{"compound": "YNiLi", "space_group": "Pmma", "method": "r2SCAN", "remark": "doubtful", "c-axis lattice parameter [Å]": 8.667, "mean distance d_avg of the 3 nearest atoms from the Li site [Å]": 2.717}
{"compound": "RhPdNi2Ge2", "space_group": "P4mm", "system": "+0.75% uniaxial strain along [100]", "method": "r2SCAN", "c-axis lattice parameter [Å]": 6.232, "theoretical density [g/cm^3]": 9.892, "average nearest-neighbour interatomic distance [Å]": 2.388, "min. Ge–1NN distance [Å]": 2.361, "maximum distance from Ge to its first-shell neighbors [Å]": 2.611, "average Poisson strain [%]": -0.291}
{"compound": "rhombohedral C₃H₁₂AlN", "space_group": "#160", "system": "+1.2% biaxial strain in the (11-20) plane", "method": "HSE06+D3", "c-axis lattice parameter [Å]": 6.634, "theoretical density [g/cm^3]": 0.921, "average nearest-neighbour interatomic distance [Å]": 1.233, "min. C–1NN distance [Å]": 1.090, "maximum distance from C to its first-shell neighbors [Å]": 1.093, "strain component in the direction normal to (11-20) [%]": -1.257}
{"compound": "CdRuNi2C", "space_group": "P4/mmm", "system": "+3% uniaxial strain along [100]", "method": "r2SCAN", "c-axis lattice parameter [Å]": 3.954, "theoretical density [g/cm^3]": 9.363, "average nearest-neighbour interatomic distance [Å]": 2.115, "min. Cd–1NN distance [Å]": 2.756, "maximum distance from Cd to its first-shell neighbors [Å]": 2.814, "average Poisson strain [%]": -0.816}
{"compound": "rhombohedral TaNb₆Co₆", "space_group": "#166", "system": "-0.75% biaxial strain in the (10-10) plane", "method": "r2SCAN", "c-axis lattice parameter [Å]": 25.64, "theoretical density [g/cm^3]": 9.997, "average nearest-neighbour interatomic distance [Å]": 2.513, "min. Ta–1NN distance [Å]": 2.486, "maximum distance from Ta to its first-shell neighbors [Å]": 2.490, "strain component in the direction normal to (10-10) [%]": 0.549}
{"compound": "rhombohedral Cu₃TaS₃Te", "space_group": "#160", "system": "-1% uniaxial strain along [1-100]", "method": "HSE06", "c-axis lattice parameter [Å]": 9.471, "theoretical density [g/cm^3]": 5.444, "average nearest-neighbour interatomic distance [Å]": 2.355, "min. Te–1NN distance [Å]": 2.631, "maximum distance from Te to its first-shell neighbors [Å]": 2.639, "average Poisson strain [%]": 0.272}
{"compound": "hexagonal Mo₄AuGeC₂", "space_group": "#187", "system": "-0.8% uniaxial strain along [11-20]", "method": "r2SCAN", "c-axis lattice parameter [Å]": 12.91, "theoretical density [g/cm^3]": 10.35, "average nearest-neighbour interatomic distance [Å]": 2.271, "min. Au–1NN distance [Å]": 2.905, "maximum distance from Au to its first-shell neighbors [Å]": 3.126, "average Poisson strain [%]": 0.260}
{"compound": "tetragonal HfZr₄Zn₅", "space_group": "#123", "system": "+0.8% uniaxial strain along [100]", "method": "r2SCAN", "c-axis lattice parameter [Å]": 16.53, "theoretical density [g/cm^3]": 7.925, "average nearest-neighbour interatomic distance [Å]": 2.865, "min. Zn–1NN distance [Å]": 2.838, "maximum distance from Zn to its first-shell neighbors [Å]": 3.352, "average Poisson strain [%]": -0.320}
{"compound": "D1a MoNi₄", "system": "+0.75% uniaxial strain along [110]", "lab value": "unstrained MoNi4 (D1a, I4/m): a = 5.72, c = 3.56 Å", "method": "r2SCAN", "c-axis lattice parameter [Å]": 3.508, "theoretical density [g/cm^3]": 9.659, "average nearest-neighbour interatomic distance [Å]": 2.502, "min. Mo–1NN distance [Å]": 2.513, "maximum distance from Mo to its first-shell neighbors [Å]": 2.553, "average Poisson strain [%]": -0.258}
{"compound": "rhombohedral Mo₇Co₆", "space_group": "#166", "system": "+4.5% uniaxial strain along [1-100]", "method": "r2SCAN", "c-axis lattice parameter [Å]": 25.40, "theoretical density [g/cm^3]": 9.967, "average nearest-neighbour interatomic distance [Å]": 2.449, "min. Co–1NN distance [Å]": 2.297, "maximum distance from Co to its first-shell neighbors [Å]": 2.975, "average Poisson strain [%]": -1.267}
{"compound": "tetragonal Au₂CdGeS₄", "space_group": "#121", "method": "PBEsol", "remark": "doubtful", "c-axis lattice parameter [Å]": 11.22}
{"compound": "rhombohedral Na₂LiAg₃C₆", "space_group": "#155", "method": "HSE06", "remark": "doubtful: two programs disagree under PBEsol", "c-axis lattice parameter [Å]": 15.93, "mean distance d_avg of the 2 nearest atoms from the Ag site [Å]": 2.044}
{"compound": "rhombohedral Ge₄Si₃C", "space_group": "#160", "system": "-1.5% biaxial strain in the (11-20) plane", "method": "r2SCAN", "c-axis lattice parameter [Å]": 36.40, "theoretical density [g/cm^3]": 4.324, "average nearest-neighbour interatomic distance [Å]": 2.196, "min. Ge–1NN distance [Å]": 2.210, "maximum distance from Ge to its first-shell neighbors [Å]": 2.418, "strain component in the direction normal to (11-20) [%]": 0.831}
{"compound": "tetragonal Ta₄Mo₃", "space_group": "#139", "system": "-1% uniaxial strain along [100]", "method": "r2SCAN", "c-axis lattice parameter [Å]": 22.73, "theoretical density [g/cm^3]": 14.26, "average nearest-neighbour interatomic distance [Å]": 2.772, "min. Mo–1NN distance [Å]": 2.760, "maximum distance from Mo to its first-shell neighbors [Å]": 2.798, "average Poisson strain [%]": 0.347}
{"compound": "tetragonal CeBiTe", "space_group": "#129", "system": "-1.5% biaxial strain in the (100) plane", "lab value": "unstrained CeBiTe (P4/nmm): a = 4.459, c = 9.472 Å (single crystal, 298 K, single-crystal X-ray diffraction)", "method": "PBEsol", "c-axis lattice parameter [Å]": 9.007, "theoretical density [g/cm^3]": 9.030, "average nearest-neighbour interatomic distance [Å]": 3.151, "min. Bi–1NN distance [Å]": 3.120, "maximum distance from Bi to its first-shell neighbors [Å]": 3.403, "strain component in the direction normal to (100) [%]": 1.422}
{"compound": "tetragonal Fe₄AlSi₃", "space_group": "#123", "system": "-2.4% biaxial strain in the (100) plane", "method": "r2SCAN", "c-axis lattice parameter [Å]": 5.373, "theoretical density [g/cm^3]": 6.917, "average nearest-neighbour interatomic distance [Å]": 2.314, "min. Al–1NN distance [Å]": 2.346, "maximum distance from Al to its first-shell neighbors [Å]": 2.403, "strain component in the direction normal to (100) [%]": 1.482}
{"compound": "Ge", "space_group": "P43212", "system": "-1.5% biaxial strain in the (100) plane", "lab value": "Ge (γ, tP12, P43212): density = 5880 kg/m³, or 5.88 g/cm³ (metastable, decompressed from high pressure); unstrained Ge (simple tetragonal st12 (Ge-III), P43212): a = 5.927, c = 6.969 Å (X-ray diffraction)", "method": "HSE06", "c-axis lattice parameter [Å]": 6.957, "theoretical density [g/cm^3]": 5.984, "average nearest-neighbour interatomic distance [Å]": 2.460, "min. Ge–1NN distance [Å]": 2.458, "maximum distance from Ge to its first-shell neighbors [Å]": 2.497, "strain component in the direction normal to (100) [%]": 0.410}
{"compound": "tetragonal HfNi₂Si₂", "space_group": "#139", "system": "+1.5% uniaxial strain along [100]", "method": "r2SCAN", "c-axis lattice parameter [Å]": 9.546, "theoretical density [g/cm^3]": 8.733, "average nearest-neighbour interatomic distance [Å]": 2.372, "min. Hf–1NN distance [Å]": 2.886, "maximum distance from Hf to its first-shell neighbors [Å]": 3.060, "average Poisson strain [%]": -0.452}
{"compound": "hexagonal CaAuSb", "space_group": "#186", "system": "+0.8% biaxial strain in the (10-10) plane", "method": "r2SCAN", "c-axis lattice parameter [Å]": 8.163, "theoretical density [g/cm^3]": 7.779, "average nearest-neighbour interatomic distance [Å]": 2.878, "min. Au–1NN distance [Å]": 2.714, "maximum distance from Au to its first-shell neighbors [Å]": 3.504, "strain component in the direction normal to (10-10) [%]": -0.547}
{"compound": "Sr2PtAuGa12", "space_group": "I4/mmm", "system": "+1% biaxial strain in the (100) plane", "method": "r2SCAN", "c-axis lattice parameter [Å]": 16.28, "theoretical density [g/cm^3]": 7.309, "average nearest-neighbour interatomic distance [Å]": 2.655, "min. Au–1NN distance [Å]": 2.667, "maximum distance from Au to its first-shell neighbors [Å]": 2.667, "strain component in the direction normal to (100) [%]": -0.981}
{"compound": "rhombohedral Ba₄BiO₆", "space_group": "#167", "system": "-1.2% biaxial strain in the (10-10) plane", "method": "r2SCAN", "c-axis lattice parameter [Å]": 12.82, "theoretical density [g/cm^3]": 6.834, "average nearest-neighbour interatomic distance [Å]": 2.436, "min. O–1NN distance [Å]": 2.273, "maximum distance from O to its first-shell neighbors [Å]": 2.281, "strain component in the direction normal to (10-10) [%]": 1.150}
{"compound": "tetragonal CuGa₂SbS₂", "space_group": "#119", "method": "r2SCAN", "remark": "doubtful", "c-axis lattice parameter [Å]": 16.46}
{"compound": "tetragonal Zr₂N₂O", "space_group": "#139", "system": "+3% biaxial strain in the (100) plane", "method": "PBEsol", "c-axis lattice parameter [Å]": 11.35, "theoretical density [g/cm^3]": 4.206, "average nearest-neighbour interatomic distance [Å]": 2.049, "min. N–1NN distance [Å]": 2.137, "maximum distance from N to its first-shell neighbors [Å]": 2.187, "strain component in the direction normal to (100) [%]": -4.020}
{"compound": "trigonal KCuMnCl₆", "space_group": "#149", "method": "r2SCAN", "remark": "doubtful", "c-axis lattice parameter [Å]": 6.885}
{"compound": "hexagonal InGeP", "space_group": "#186", "method": "r2SCAN", "remark": "doubtful", "c-axis lattice parameter [Å]": 11.22, "mean distance d_avg of the 6 nearest atoms from the In site [Å]": 3.057}
{"compound": "BAl4N2P3", "space_group": "I-4m2", "method": "r2SCAN", "remark": "doubtful: two programs disagree under PBEsol", "c-axis lattice parameter [Å]": 24.34}
{"compound": "trigonal palladium(II) metaarsenate", "space_group": "#162", "system": "-0.5% biaxial strain in the (10-10) plane", "lab value": "unstrained PdAs2O6 (P-31m): c = 4.656 Å (5 K, neutron powder diffraction)", "method": "r2SCAN", "c-axis lattice parameter [Å]": 4.629, "theoretical density [g/cm^3]": 6.198, "average nearest-neighbour interatomic distance [Å]": 1.878, "min. Pd–1NN distance [Å]": 2.206, "maximum distance from Pd to its first-shell neighbors [Å]": 2.220, "strain component in the direction normal to (10-10) [%]": 0.415}
{"compound": "tetragonal palladium monosulfide", "system": "+2.4% uniaxial strain along [100]", "lab value": "unstrained PdS (tetragonal, P42/m): a = 6.429, c = 6.611 Å (single crystal, X-ray diffraction), density = 6.7 g/cm³ (298 K)", "method": "HSE06", "c-axis lattice parameter [Å]": 6.575, "theoretical density [g/cm^3]": 6.637, "average nearest-neighbour interatomic distance [Å]": 2.330, "min. Pd–1NN distance [Å]": 2.312, "maximum distance from Pd to its first-shell neighbors [Å]": 2.368, "average Poisson strain [%]": -0.782}
{"compound": "orthorhombic In₂Au₄SbBi", "space_group": "#69", "method": "PBEsol", "c-axis lattice parameter [Å]": 11.42, "theoretical density [g/cm^3]": 12.13, "average nearest-neighbour interatomic distance [Å]": 2.829}
{"compound": "rhombohedral PoSe₂", "space_group": "#166", "system": "+2% uniaxial strain along [1-100]", "method": "r²SCAN+rVV10", "c-axis lattice parameter [Å]": 37.05, "theoretical density [g/cm^3]": 6.830, "average nearest-neighbour interatomic distance [Å]": 2.889, "min. Se–1NN distance [Å]": 2.888, "maximum distance from Se to its first-shell neighbors [Å]": 2.899, "average Poisson strain [%]": -0.579}
{"compound": "hexagonal BaZnSi", "space_group": "#194", "system": "-1.2% biaxial strain in the (10-10) plane", "lab value": "unstrained BaZnSi (P63/mmc): a = 4.387, c = 9.683 Å (diffraction)", "method": "r2SCAN", "c-axis lattice parameter [Å]": 9.720, "theoretical density [g/cm^3]": 4.839, "average nearest-neighbour interatomic distance [Å]": 2.823, "min. Si–1NN distance [Å]": 2.494, "maximum distance from Si to its first-shell neighbors [Å]": 2.525, "strain component in the direction normal to (10-10) [%]": 0.624}
{"compound": "tetragonal Al₃NbMo₄", "space_group": "#123", "system": "-1% biaxial strain in the (100) plane", "method": "r2SCAN", "c-axis lattice parameter [Å]": 5.698, "theoretical density [g/cm^3]": 7.465, "average nearest-neighbour interatomic distance [Å]": 2.617, "min. Al–1NN distance [Å]": 2.634, "maximum distance from Al to its first-shell neighbors [Å]": 2.849, "strain component in the direction normal to (100) [%]": 0.504}